Computed values

Q: What does PBE+D3(BJ) give for GdYBr6 (space group C2)?
A: The lattice constant a is 7.114 Å, the lattice constant b is 12.29 Å, the lattice parameter c is 6.789 Å, the ρ is 4.332 g/cm3, the mean nearest-neighbor separation is 2.799 Å and the angle between the a and c axes of the conventional cell is 110.4 degrees.

Task: estimate the r²SCAN result for Hf4Zr2C3N3 (space group Cm).
Answer: lattice constant a 16.93 Å, lattice constant b 3.260 Å and lattice parameter c 5.649 Å

Task: estimate the PBEsol result for a (11-20)-oriented surface of Pd-Ni compound PdNi (space group R-3m) (5.4 Å thick).
Answer: magnetization M 0.56 Bohr magnetons per atom

Q: What does PBE give for the (11-20) surface of TaCo2Cu (space group P3m1) (8.0 Å film)?
A: The magnetization M is 0.62 Bohr magnetons per atom.

Q: What does SevenNet-0 (machine-learned potential) give for a (101)-oriented surface of Mg-Hg compound MgHg2 (space group I4/mmm) (10.5 Å thick)?
A: The E_surf is 0.26 J m⁻².

Task: estimate the MS2 result for a (110) surface slab of cadmium selenide (thickness ~13 Å, S replacing the outermost Se atoms).
Answer: electron affinity (EA) 4.55 eV

Task: estimate the RPBE result for dizirconium silicide (space group I4/mcm).
Answer: DOS within ~0.2 eV of EF 0.498 states/eV per atom

Task: estimate the LDA result for the (0001) surface of hcp Sc (space group P63/mmc) (5.2 Å film).
Answer: calculated band-gap energy 0.00 eV
When bulk Sc (P63/mmc) is measured, the band gap is 0 eV (a metal, no gap).

Task: estimate the PBEsol result for MgCdSnGeO6 (space group R3).
Answer: electron effective mass 0.24 m0

Q: What does r²SCAN give for a (11-20)-oriented surface of scandium copper gallium oxide ScCu2GaO4 (space group P-3m1) (4.6 Å thick)?
A: The ionization potential is 4.32 eV.

Q: What does PBEsol+D3(BJ) give for Ga2TeSe (space group P3m1)?
A: The calculated smallest direct gap is 0.175 eV.
Experimentally, GaTe0.5Se0.5 (alloy, monoclinic, C2/m) has a band gap of 1.8 eV (nanostructure, photoluminescence).

Task: estimate the PBE+D3 result for β-silicon nitride(0001) surface (7.3 Å thick) (remark: doubtful: it includes the strain energy of another functional's geometry).
Answer: E_surf 2.95 J m⁻²
In experiments on Si3N4 (phase not stated), the mean surface energy is 1.8 J/m² (clean powder surface).

Q: What does PBEsol give for a (11-20)-oriented surface of Co-Pd compound CoPd (space group R-3m) (7.9 Å thick)?
A: The vacuum work function is 4.66 eV.

Q: What does SevenNet-l3i5 (machine-learned potential) give for a neutral selenium-on-tellurium antisite defect (site 2 of 3) in ordered VSe0.5Te1.5 (space group P3m1) (24-atom cell, chemical potentials of the pure elements) (remark: doubtful: it includes the strain energy of another functional's geometry)?
A: The defect formation enthalpy ΔHf is -0.68 eV.

Q: What does optB88-vdW give for Sn3SiGe2C2 (space group Cmm2)?
A: The formation enthalpy is 0.62 eV per atom.

Q: What does PBE give for B substituting for C in SiC (space group I-4m2) (under +1% of biaxial strain in the (001) plane, 1 in 16)?
A: The substitution energy is 2.14 eV.

Task: estimate the WC result for the (110) surface of BN (space group F-43m) (7.6 Å film).
Answer: electron affinity (EA) 4.11 eV
Measurements on BN (cubic, F-43m) find an electron affinity of -0.3 eV.

Task: estimate the SCAN result for a chlorine dopant on a selenium site in rock-salt lead(II) selenide (1/16 substitution) (remark: doubtful: it includes the strain energy of another functional's geometry).
Answer: substitution energy -0.23 eV

Task: estimate the PBEsol result for SrBiO2Cl(100) surface (space group Cmcm) (8.5 Å thick).
Answer: ionization potential 5.76 eV

Q: What does PBE give for a neutral missing zirconium atom (site 1 of 2) in Zr2GeSiO8 (space group I-4) (24-atom simulation cell)?
A: The calculated energy of the lowest unoccupied state relative to the highest occupied state is 0.023 eV.

Q: What does PBEsol give for AlB2-type lutetium diboride (space group P6/mmm)?
A: The formation enthalpy is -0.75 eV per atom.

Task: estimate the PBEsol result for YSc4Al2N7 (space group Cm).
Answer: calculated band-gap energy 0.17 eV

Task: estimate the LDA result for a two-dimensional (2D) nanosheet of manganese phosphorus triselenide (space group R-3) (1-layer slab) (remark: not the ground state).
Answer: cleaving energy 0.19 J m⁻²

Task: estimate the PBEsol result for Pd2Si (space group P-62m).
Answer: formation enthalpy -0.75 eV per atom
In experiments on it, the formation enthalpy is -240 kJ/mol (298 K).

Task: estimate the SevenNet-l3i5 (machine-learned potential) result for F substituting for N (site 1 of 2) in Hf3CN2 (space group C2/c) (1 in 12).
Answer: substitution energy 0.22 eV

Task: estimate the PBE result for a neutral Zn-on-Mg antisite in MgZn2O3 (space group P63mc) (48-atom cell, from the pure elements) (remark: doubtful: it includes the strain energy of another functional's geometry).
Answer: defect formation enthalpy ΔHf 2.46 eV

Task: estimate the PBE result for a neutral molybdenum-on-zirconium antisite defect (site 1 of 2) in zirconium molybdenum carbide Zr4MoC5 (space group R-3m) (30-atom cell, chemical potentials of the pure elements).
Answer: defect formation enthalpy ΔHf 2.14 eV

Q: What does PBEsol give for the (11-20) surface of VSiC2 (space group R3m) (7.7 Å film)?
A: The mean nearest-neighbor separation is 1.857 Å, the distance between the top and bottom atomic planes of the slab is 6.234 Å and the shortest interatomic distance d_min is 1.798 Å.

Q: What does LDA give for a neutral Pd vacancy (6-fold site) in SrPd5 (space group P6/mmm) (36-atom cell)?
A: The mean radial displacement of the defect's first coordination shell (positive outward) is -0.068 Å and the largest displacement of a host atom is 0.155 Å.

Task: estimate the r²SCAN result for sodium zinc antimonide(100) surface (space group P4/nmm) (11.0 Å thick).
Answer: E_surf 0.42 J m⁻²

Q: What does PBEsol give for a neutral missing gallium atom in wurtzite gallium(III) nitride (36-atom simulation cell)?
A: The mean radial displacement of the defect's first coordination shell (positive outward) is 0.184 Å and the largest displacement of a host atom is 0.212 Å.

Q: What does PBEsol give for ordered Sn0.5Ge0.5O2(010) surface (space group Cmmm) (13.1 Å thick)?
A: The E_surf is 1.12 J m⁻².